DFT results

trigonal CaBNO5 (space group #152); LAK; calculated minimum vertical band gap 3.876 eV
tetragonal SnBeLi2Se4 (space group #82), at 1.5 GPa; DFT-HSE06; calculated minimum vertical band gap 2.949 eV; hole eff. mass (directional harmonic avg.) 0.536 m₀
orthorhombic MgAg2GeS2Se2 (space group #42); DFT-PBEsol; calculated minimum vertical band gap 0.325 eV
A-type Y2O3 (space group #164), uniaxial [1-100] strain of -2.4%; PBEsol0; calculated minimum vertical band gap 6.665 eV [lab value: unstrained Y2O3 (Ia-3): band gap 5.6 eV (approximate)]
Pb2Hf2ZrO8 (space group C2/m); DFT-HSE06; calculated minimum vertical band gap 4.779 eV; median photon energy of the optical transitions 8.414 eV
CH7P7O4 (space group Pc), at 3 GPa; HSEsol; calculated minimum vertical band gap 1.966 eV
4H-ZnS; DD-PBE0; calculated minimum vertical band gap 3.357 eV; median photon energy of the optical transitions 7.487 eV [lab value: band gap 3.85 eV (4H)]
wurtzite LiBr (space group P63mc), at 3 GPa; WC; calculated minimum vertical band gap 5.082 eV [lab value: LiBr (NaCl structure, Fm-3m) at ambient pressure: band gap 7.6 eV]
rhombohedral Tl2CaSe2O8 (space group #166), lattice fixed to that of SrTl2Se2O8; HISS+SOC; calculated minimum vertical band gap 5.816 eV
triclinic C16Cl8N2 (space group #2); DFT (LDA); calculated minimum vertical band gap 1.117 eV
Ca2Cu2ZnO2S2 (space group I4/mmm), +3% biaxial strain in the (100) plane; DFT-HSE06; calculated minimum vertical band gap 2.147 eV
monoclinic SnZnCs2TeSe3 (space group #8); optB88-vdW; calculated minimum vertical band gap 1.554 eV
triclinic GaYI2Cl2 (space group #2), -1% biaxial strain parallel to (001); DFT-r2SCAN; calculated minimum vertical band gap 1.940 eV
tetragonal Rb2CsPO4 (space group #121); TASK; calculated minimum vertical band gap 6.557 eV
rhombohedral ordered Zn0.5Cd0.5Se (space group #160); B3PW91; calculated minimum vertical band gap 2.021 eV [lab value: Zn0.5Cd0.5Se (alloy, F-43m): band gap 2.1 eV (experimental value quoted from Adachi's 2009 compilation)]
β-InSe, uniaxial [0001] strain of -1%; HSE06+D3; calculated minimum vertical band gap 1.196 eV [lab value: unstrained InSe (P63/mmc): band gap 1.34 eV (12 K, photoluminescence)]
trigonal Li2SrBaSb2 (space group #164); DFT-HSE06; calculated minimum vertical band gap 1.563 eV
tetragonal Ga2CuPSe2 (space group #119), lattice fixed to that of CuGa2AsSe2; HSE12s; calculated minimum vertical band gap 1.313 eV; median photon energy of the optical transitions 5.494 eV
TiSiC2 (space group P63mc); HSE03; calculated minimum vertical band gap 1.818 eV
trigonal Al4In2As5Sb (space group #156), +1% biaxial strain parallel to (0001); DFT-HSE06; calculated minimum vertical band gap 1.103 eV; hole eff. mass (directional harmonic avg.) 0.257 m₀; strain energy 2.249 meV per atom; average in-plane normal stress (+ tensile, − compressive) 1.408 GPa
triclinic CsH5P2O8 (space group #2), -1.5% biaxial strain parallel to (100); DFT-HSE06; calculated minimum vertical band gap 7.726 eV
rhombohedral AlIrF6 (space group #148); DFT-HSE06; calculated minimum vertical band gap 4.502 eV
tetragonal ZrCs2Br5Cl (space group #107); DFT-HSE06; calculated minimum vertical band gap 4.036 eV
β-KrF2 (space group #136), at 2 GPa; GLLB-SC; calculated minimum vertical band gap 5.451 eV